Simulation summary

| formula | symmetry | system | experiment | theory | remark | result |
|---|---|---|---|---|---|---|
| CuS (copper(II) sulfide) | P3m1, No. 156 | - | - | DFT (PBEsol) | - | electronic DOS in a window of about ±0.4 eV centered on the Fermi energy 0.766 states/eV per atom |
| K2BrI | P4/mmm, No. 123 | - | - | PBEsol+D3 | - | electron band mass 0.35 m_0 |
| Cu5SnSi | P4/mmm | - | - | PET-OMat-S (machine-learned potential) | - | cell volume per atom 14.3 A^3/atom |
| MgIrRuCoC | Pmmm, No. 47 | - | - | OFR2 | - | formation energy from the elements -0.03 eV per atom |
| TiW2NiSi4 | Pm | - | - | GAM | - | electronic DOS in a window of about ±0.2 eV centered on the Fermi energy 0.666 states/eV per atom |
| CrTaF6 (chromium tantalum fluoride) | P4/mmm, No. 123 | P4/mmm atomic arrangement with 67% mixed pairs | - | hybrid DFT (HSE06) | - | net magnetic moment μ 0.50 μB per atom |
| Mg-Ir-Au-In compound Mg4IrAuIn2 | P-6m2, No. 187 | - | - | hybrid DFT (HSE06) | - | second-order elastic constant C33 134.4 GPa; second-order elastic constant C44 27.40 GPa; ν (Hill average) 0.318; polycrystalline longitudinal elastic wave velocity v_l 4.126 km/s; polycrystalline shear wave velocity 2.133 km/s; Debye temperature Θ_D from the average sound velocity 261.7 K |
| C22H24S2 | P-1, No. 2 | under 1.5 GPa | - | Hartree-Fock | - | calculated energy gap 8.42 eV |
| CuBGe4N4 | P-43m, No. 215 | - | - | hybrid DFT (HSE06) | doubtful: two programs disagree under PBEsol | cell volume per atom 26.9 A^3/atom |
| Mg-Cd-Sc-Ag compound MgCdSc3Ag | I4/mmm, No. 139 | (110) plane strained biaxially by -1% | - | DFT (r2SCAN) | - | cell volume per atom 21.3 A^3/atom |
| Ta2MnS2Se4 | P3m1, No. 156 | antiferromagnetic order between adjacent (10-10) planes | - | rev-vdW-DF2 | - | net magnetic moment μ 0.00 μB per atom |
| CuGeF4 | C2/c, No. 15 | using the MnGeF4 cell parameters | - | PBE0 | - | net magnetic moment μ 0.17 μB per atom |
| Al (aluminum) | Pa-3, No. 205 | - | Al (Fm-3m): volume = 16.60 Å³/atom (diffraction) | SCAN+rVV10 | - | cell volume per atom 16.9 A^3/atom |
| Ni3N | P6322 | +3% biaxial strain in the (10-10) plane, other dimensions held | - | HISS | - | electronic DOS in a window of about ±0.2 eV centered on the Fermi energy 0.359 states/eV per atom; strain energy per atom 23.18 meV/atom; ⟨σ_∥⟩ (tension positive) 11.81 GPa |
| Ni-Al compound Ni7Al | I4/mmm, No. 139 | - | - | DFT (PBEsol) | - | net magnetic moment μ 0.32 μB per atom |
| C6H4N2O4 | P21/c, No. 14 | under 1.5 GPa | - | r²SCAN+D3(BJ) | - | electron band mass 2.34 m_0 |
| Pb5CdSeTe5 | P3m1, No. 156 | (0001) plane strained biaxially by -2.4% | - | SCAN+rVV10 | - | calculated lowest direct band-gap energy E_dir 0.847 eV |
| HgIn4As4S | R3m, No. 160 | - | - | MACE-MPA-0+D3(BJ) (machine-learned potential) | - | lowest zone-centre optic mode frequency (negative when imaginary) 18.46 cm^-1 |
| Pt-Hg-In compound Pt3HgIn2 | P4/mmm, No. 123 | (001) plane strained biaxially by +3% | - | DFT (r2SCAN) | - | cell volume per atom 17.9 A^3/atom |
| Sc4AsSe4 | C2/m | - | - | MS1 | - | formation energy from the elements -1.75 eV per atom |
| NiCo2HfO6 (nickel cobalt hafnium oxide) | R3, No. 146 | (0001) plane strained biaxially by +1.6% | - | DFT (PBEsol) | - | lattice parameter along the a axis 5.058 Å; unit-cell parameter c 13.00 Å; ρ 7.798 g/cm³; ⟨d_NN⟩ 1.935 Å; shortest Co nearest-neighbour distance 1.911 Å; first-shell Co bond distance (max.) 1.982 Å |
| Cs2TlAs (cesium thallium arsenide) | Amm2, No. 38 | - | - | hybrid DFT (HSE06) | - | electron band mass 0.61 m_0 |
| Ti2TaVN2 (titanium tantalum vanadium nitride) | P4mm, No. 99 | - | - | hybrid DFT (HSE06) | - | calculated energy gap 0.00 eV |
| La-Sr-Pd compound LaSr3Pd | I4mm, No. 107 | - | - | AM05 | - | cell volume per atom 42.5 A^3/atom |